At the r2SCAN level, TlVO3·H2O [#4] shows a volume of 14.2 Å3/atom. At the r2SCAN+rVV10 level, SrCa4O5 [#87] shows a volume of 14.3 Å3/atom. According to r2SCAN, wurtzite lanthanum nitride has a volume of 21.9 Å3/atom. As measured, LaN (Fm-3m) has a volume of 18.62 Å³/atom (diffraction). According to r2SCAN+rVV10, L12 LiAl3 has a volume of 15.9 Å3/atom. According to r2SCAN, sodium tetrafluoroaluminate [#5] has a volume of 13.3 Å3/atom. Measurements on NaAlF4 (Cmcm) find a volume of 11.86 Å³/atom (293 K, diffraction). At the r2SCAN level, CaPtSi [#109] shows a volume of 20.7 Å3/atom. At the r2SCAN level, WPt2 [#194] (nonmagnetic calculation) shows a volume of 15.4 Å3/atom. According to r2SCAN, Mg2Zr3 [P-3m1] has a volume of 23.2 Å3/atom. According to r2SCAN+rVV10, Sc2SnSe4 [Pnma] has a volume of 24.2 Å3/atom. At the r2SCAN level, LaIrGe2 [#63] shows a volume of 20.9 Å3/atom. According to PBE, NbSeS [#194] has a volume of 24.6 Å3/atom. At the LDA level, lithium tellurate [#15] shows a volume of 10.4 Å3/atom. As measured, Li2TeO4 (P4122) has a volume of 10.82 Å³/atom (diffraction).